DFT results

## 4H-ZnS [P63mc], -1.5% biaxial strain in the (0001) plane
DFT-PBEsol results
computed minimum direct band gap: 2.135 eV
observed: unstrained ZnS (4H, P63mc): band gap = 3.85 eV

## ordered Mg<sub>0.5</sub>Zn<sub>0.5</sub>O [R-3m, no. 166]
r2SCAN+rVV10 results
computed minimum direct band gap: 2.922 eV
observed: Mg0.5Zn0.5O (alloy, P63mc): band gap = 4.5 eV (film)

## Zn2InAlO5 [P63/mmc], +1% biaxial strain in the (0001) plane
HSE06@PBE results
computed minimum direct band gap: 3.460 eV

## MgCdSn<sub>2</sub>O<sub>6</sub> [Cm, no. 8], -3% uniaxial strain along [100]
PBE0 results
computed minimum direct band gap: 3.483 eV

## Sc<sub>2</sub>SnHfO<sub>6</sub> [R-3, no. 148], at 3 GPa
DFT-PBEsol results
computed minimum direct band gap: 2.523 eV

## HfPtS4 [P2/m], -2% biaxial strain in the (100) plane
PBE+D3(BJ) results
computed minimum direct band gap: 0.834 eV

## zincblende MgO
GW (G₀W₀@PBE) results
computed minimum direct band gap: 5.760 eV
observed: MgO (rock salt, Fm-3m): band gap = 7.83 eV

## ilmenite-type MgGeO<sub>3</sub> [R-3, no. 148], on the lattice of MgTiO3
DFT-HSE06 results
computed minimum direct band gap: 5.727 eV
observed: unstrained MgGeO3 (Pbca): optical gap = 5.68 eV (polycrystal, 295 K, diffuse reflectance)

## ordered W<sub>0.5</sub>Mo<sub>0.5</sub>Te<sub>2</sub> [Cm, no. 8]
HSE06@PBE results
computed minimum direct band gap: 1.388 eV

## Cs<sub>3</sub>LuBr<sub>6</sub> [Fm-3m, no. 225]
AM05 results
computed minimum direct band gap: 4.191 eV

## Ti<sub>2</sub>Ni<sub>2</sub>AlSb [R3m, no. 160], +1.6% biaxial strain in the (0001) plane
DFT-PBEsol results
computed minimum direct band gap: 0.514 eV

## stannite-type Cu<sub>2</sub>ZnSnS<sub>4</sub>, +1.6% uniaxial strain along [001], other dimensions held
revPBE+D3(BJ) results
remark: doubtful: the gap is so narrow that the bands may be crossed or inverted
computed minimum direct band gap: 0.127 eV

## MgCdZn<sub>2</sub>O<sub>4</sub> [Cm, no. 8]
HSE06@PBE results
computed minimum direct band gap: 2.331 eV

## 4H-SiC, +1.5% biaxial strain in the (0001) plane
HSE06@PBE results
computed minimum direct band gap: 4.392 eV
observed: unstrained SiC (3C, F-43m): smallest direct gap = 6.0 eV (298 K)

## Zn<sub>4</sub>SiGe<sub>3</sub>N<sub>8</sub> [P1, no. 1], -1.2% uniaxial strain along [010]
DFT-r2SCAN results
computed minimum direct band gap: 2.459 eV

## MgCd<sub>2</sub>PAs [P3m1, no. 156], +1.2% uniaxial strain along [11-20]
DFT-PBE results
remark: doubtful: the gap is so narrow that the bands may be crossed or inverted
computed minimum direct band gap: 0.044 eV